Simulation summary

DFT (PBE) run on orthorhombic SrBaF2Cl2 (Imma), under uniaxial strain of -1% in the [010] direction finished: volume = 22.2 Å³ per atom
SevenNet-l3i5 (machine-learned potential) run on BC2P (Pmm2) (remark: doubtful: it relaxed to a cell whose proportions differ from the given one's by over 8%; without LO-TO splitting) finished: highest zone-center phonon frequency = 1032 cm⁻¹
DFT (PBE) run on trigonal InCuPd (P3m1) finished: density of states within about 0.2 eV of the Fermi level = 0.362 states/eV per atom
DFT (r2SCAN) run on Cd4HgSe5 (I-4m2), +2% biaxial strain in the (100) plane finished: lattice constant c = 31.25 Å, density = 5.851 g/cm³, mean distance to the nearest neighbour = 2.675 Å, shortest distance from Cd to its first shell of neighbours = 2.669 Å, longest distance from Cd to its first shell of neighbours = 2.685 Å, strain normal to the (100) plane = -1.940 %
PBE+U run on ScMnGe2O7 (Cmme) finished: formation energy = -2.50 eV per atom
rVV10 run on monoclinic Ga2AlAg3S3Se3 (Cm) finished: volume = 23.5 Å³ per atom
r2SCAN+D3(BJ) run on rhombohedral AsI3 (arsenic triiodide) (R-3), under uniaxial strain of -0.8% in the [1-100] direction finished: computed band gap = 2.36 eV [experiment: unstrained AsI3 (R-3): band gap 2.31 eV (90 K, indirect, optical absorption)]
PET-MAD-S 1.6 (machine-learned potential) run on cubic palladium disulfide finished: lowest optical phonon at the zone centre (negative if imaginary) = 86.27 cm⁻¹
PET-MAD-S 1.6+D3(BJ) (machine-learned potential) run on YInN2 (P3m1) finished: formation energy = -1.06 eV per atom
DFT (r2SCAN) run on SrPbSi2O6 (P4/mmm) finished: mean electron effective mass = 0.30 electron masses
CHGNet 0.3.0 (machine-learned potential) run on MoSeTe, sheet, +1.2% biaxial strain in its plane finished: energy relative to the unstrained cell = 2.433 meV/atom, mean in-plane stress, positive in tension = 0.834 N/m
PET-MAD-S 1.6 (machine-learned potential) run on Pb2Rh (I4/mcm) finished: formation energy = -0.11 eV per atom
DFT (PBEsol) run on tetragonal Li3As (lithium arsenide) (I4/mmm), at the lattice parameters of Li3Sb (remark: without LO-TO splitting) finished: highest zone-center phonon frequency = 309 cm⁻¹
rev-vdW-DF2 run on Fe5B2P (I4/mcm) finished: net magnetic moment = 0.93 μB per atom [experiment: net moment 1.07 μB/atom (with about 12% of the phosphorus replaced by boron, at 2 K, by magnetometry, on a single crystal)]
DFT (PBEsol) run on tetragonal Al2GaInN4 (P-42m) finished: volume = 11.8 Å³ per atom
vdW-DF-cx run on monoclinic Al8As5Sb3 (Cm) finished: volume = 25.7 Å³ per atom
DFT (r2SCAN) run on tetragonal LaNbO4 (lanthanum niobate) (P-4m2), at the lattice parameters of YNbO4 (remark: doubtful) finished: hole mass (harmonic mean over directions) = 1.170 m_e
DFT (PBEsol) run on orthorhombic Zr2SrBaO6 (Amm2), +3% biaxial strain in (100), no Poisson relaxation finished: hole mass (harmonic mean over directions) = 1.468 m_e, energy relative to the unstrained cell = 25.97 meV/atom, mean in-plane stress, positive in tension = 8.959 GPa
DFT (r2SCAN) run on rhombohedral Fe2BiLaO6 (R3), +1.6% biaxial strain in (0001), no Poisson relaxation finished: computed band gap = 0.61 eV [experiment: unstrained Fe2BiLaO6 (orthorhombic perovskite, Pnma): band gap 2.17 eV (ceramic, UV-Vis-NIR diffuse reflectance)]
HSE06@PBE run on GeSb2SeTe3, freestanding sheet, isotropic in-plane strain of +1% (remark: doubtful) finished: electron affinity = 3.79 eV
DFT (LDA) run on orthorhombic GeSi2 (Imm2), -0.8% biaxial strain parallel to (001) finished: lowest optical phonon at the zone centre (negative if imaginary) = 102.8 cm⁻¹
MACE-MPA-0 (machine-learned potential) run on trigonal Cr3Mo4TiN8 (P3m1) finished: lowest optical phonon at the zone centre (negative if imaginary) = 61.05 cm⁻¹
DFT (PBEsol) run on cubic PtSi (platinum silicide) (F-43m), P = 12 GPa finished: volume = 18.0 Å³ per atom [experiment: PtSi (Pnma) at ambient pressure: volume 14.95 Å³/atom (diffraction)]
PET-MAD-S 1.6 (machine-learned potential) run on cubic scandium nitride, +3% biaxial strain in (111), no Poisson relaxation finished: energy relative to the unstrained cell = 29.80 meV/atom, mean in-plane stress, positive in tension = 13.24 GPa
GFN1-xTB (tight binding) run on tetragonal NbTi4N5 (I4/m), +1.5% biaxial strain parallel to (001) finished: energy relative to the unstrained cell = 5.665 meV/atom, mean in-plane stress, positive in tension = 6.022 GPa
rev-vdW-DF2+U run on monoclinic MgCdSe2 (Cm), at the lattice parameters of CdMnSe2 finished: computed band gap = 1.38 eV
RPBE run on In2SbBr, freestanding sheet, at the lattice parameters of In2SbCl finished: electron affinity = 3.19 eV
EAM (force field) run on orthorhombic Ta2W (Fmmm) (remark: without LO-TO splitting) finished: highest zone-center phonon frequency = 179 cm⁻¹
DFT (PBEsol) run on Ta3Fe3S8 (R-3m) finished: density of states within about 0.4 eV of the Fermi level = 0.860 states/eV per atom, spin polarisation near the Fermi level = -48.75 %, largest spin moment on one atom = 2.470 μB
DFT (PBEsol) run on tetragonal NaInO (P-42m) finished: formation energy = -0.72 eV per atom
hybrid DFT (HSE06) run on tetragonal Zr2CaSrO6 (P4/mmm) finished: computed band gap = 4.83 eV
DFT (LDA) run on α-tin finished: volume = 33.0 Å³ per atom [experiment: volume 34.19 Å³/atom (diffraction)]